Compound; Symmetry; Case; Theory; Result; observed
CaSrS4; P4/nbm; -; PET-OMAD-S (machine-learned potential); "elastic constant C44 31.70 GPa; Poisson's ratio (Voigt–Reuss–Hill average) 0.249; longitudinal sound speed in the polycrystalline material 5.527 km s⁻¹; S-wave velocity of the polycrystalline material 3.196 km s⁻¹; Debye temperature from elastic constants 379.8 K"; -
HfTi4N; C2/c; +3.6% biaxial strain in the (010) plane, other dimensions held; PET-MAD-S 1.6 (machine-learned potential); "strain energy E_s 36.38 meV per atom; mean biaxial stress (tension positive) 9.562 GPa"; -
HfZr3O8; I-42m; +1.5% biaxial strain in the (100) plane; DD-RSH-CAM; "threshold energy for strong absorption (10 per micrometer) 6.942 eV; reflectance (589 nm) 12.24 %; index of refraction n for 589 nm light 2.076; extinction coefficient at 589 nm 0.000; index of refraction n for 193 nm light 2.543; extinction coefficient at 193 nm 0.000"; -
Zn2Au2Sc3Ge2; Cm; -; vdW-DF3-opt2; average DOS within approximately ±0.2 eV of the Fermi level 0.599 states/eV per atom; -
Pb2BaCs2Te4; C2/m; -; DFT (PBEsol); "a 19.63 Å; lattice constant b 4.599 Å; lattice parameter c 9.538 Å; crystal density 5.782 g/cm^3; average nearest-neighbor distance ⟨d_NN⟩ 3.210 Å; β (conventional cell) 117.7 deg"; -
HfTi7O16; P1; -; hybrid DFT (HSE06); calculated band gap E_g 3.9 eV; -
Co5W; Amm2; -; DFT (r2SCAN); volume per atom 12 A^3/atom; -
Au3Ni4; I4/mmm; ferromagnetically ordered; hybrid DFT (HSE06); total magnetic moment per atom 0.4 Bohr magnetons per atom; -
Cu6Pd2AuPt3; I4mm; -; SG4; calculated band gap E_g 0.0 eV; -
SrGe3Te4; Pm; -; DFT (PBEsol); bulk modulus 35 GPa; -
La2AsSe; P4/mmm; -; hybrid DFT (HSE06); calculated band gap E_g 0.0 eV; -
BiInAgCo; Pmn21; uniaxially strained by -0.75% along [100]; DFT (r2SCAN); "a 3.293 Å; lattice constant b 7.133 Å; lattice parameter c 6.970 Å; crystal density 9.952 g/cm^3; average nearest-neighbor distance ⟨d_NN⟩ 2.663 Å; shortest In nearest-neighbour distance 2.634 Å"; -
α-Fe; -; biaxial ε_∥ = +1%, (110) plane; EAM (force field); volume per atom 12 A^3/atom; unstrained Fe (Im-3m): volume 11.76 Å³/atom (298 K, diffraction)
Sn4P5N3; R3; -; PET-OMat-S (machine-learned potential); ΔE_f 0.2 eV per atom; -
TiHf2Zr3Ge2P; Amm2; Amm2-type order, 67% pairs of dissimilar atoms; DFT (PBEsol); average DOS within approximately ±0.4 eV of the Fermi level 0.457 states/eV per atom; -
CrGeAl2; I4/mmm; -; r2SCAN-L; total magnetic moment per atom 0.0 Bohr magnetons per atom; -